First-principles data

Fe2O3 (R-3c); PET-OMat-S (machine-learned potential); volume: 10.6 Å³/atom; vs measured: volume = 10.06 Å³/atom (diffraction)
ordered Al0.75Ga0.25As (P-43m); PET-MAD-S 1.6 (machine-learned potential); volume: 22.9 Å³/atom
Cs3RbLi2In2Cl12 (R3m); PBEsol; volume: 27.1 Å³/atom
CaCuAlSb2 (P3m1); PBEsol; volume: 25.4 Å³/atom